TaNbB4 in Immm
functional: HSEsol+SOC
remark: doubtful: it includes the strain energy of another functional's geometry
relative energy E_rel (reference: P6/mmm ordering): -1.157 meV per atom

Fe₃Ge in Fm-3m, cubic, ferromagnetic configuration
functional: AM05
magnetization M: 1.3 μ_B/atom
measured: Fe3Ge (Fm-3m): saturation moment per atom = 1.323 μB (saturation magnetisation)

AlIn₆P₅Sb₂ in R3m, rhombohedral, +2.4% biaxial strain parallel to (0001)
functional: DFT-r2SCAN
out-of-plane strain ε⊥ for the (0001) orientation: -1.299 %

Sc2Cu2In in P4/mbm
functional: DFT (LDA)
atomic volume: 17 Å3/atom

Ca₃SiO in Imma, orthorhombic, under uniaxial strain of +2% in the [100] direction
functional: MS-B86bl
atomic volume: 22 Å3/atom
measured: unstrained Ca3SiO (Pnma): volume = 20.98 Å³/atom (diffraction)

HfMn2Hg3 in P4/mmm
functional: DFT-HSE06
formation enthalpy: -0.1 eV atom⁻¹

Ga4AlP5 in R3m
functional: DFT-PBEsol
orientationally averaged effective hole mass (harmonic average): 0.231 mₑ

Mg2Hg3ZnS6 in P3m1
functional: DFT-HSE06
CBM effective mass: 0.16 mₑ

L12 Al₃Nb
functional: DFT-r2SCAN
length of lattice vector a: 3.970 angstrom
crystal density: 4.615 g/cm³
⟨dNN⟩: 2.807 angstrom
shortest Al nearest-neighbor distance: 2.807 angstrom
measured: Al3Nb (DO22, I4/mmm): density = 4.5 g/cm³ (approximate)

In4AlP5 in I-4m2
functional: HLE16
orientationally averaged effective hole mass (harmonic average): 0.280 mₑ

Zn₄Sc₃Si₄ in Immm, orthorhombic
functional: DFT-PBEsol
N(E) within ~0.4 eV of EF: 0.460 states/eV per atom

Mo₂Nb₂Ti₃ in C2/m, monoclinic
functional: DFT-r2SCAN
length of lattice vector a: 10.13 angstrom
b lattice parameter: 3.224 angstrom
c-axis lattice parameter: 7.277 angstrom
crystal density: 7.399 g/cm³
⟨dNN⟩: 2.726 angstrom
β (conventional cell): 100.2 degrees

C₄Se₆ in P2₁/c, monoclinic, external pressure of 2 GPa
functional: rVV10
atomic volume: 20 Å3/atom

C₄H₅N₃Se in P-1, triclinic
functional: HSE06+D3
atomic volume: 11 Å3/atom

Sr₃SiO in Pnma, orthorhombic, applied [100]–[010] shear of +0.75%
functional: DFT-r2SCAN
strain energy: 0.176 meV per atom
tangential stress: 0.287 GPa

Fe₂Ca₃O₅Br₂ in I4/mmm, tetragonal, in the Ca₃Fe₂O₅Cl₂ lattice
functional: DFT-HSE06
magnetization M: 0.8 μ_B/atom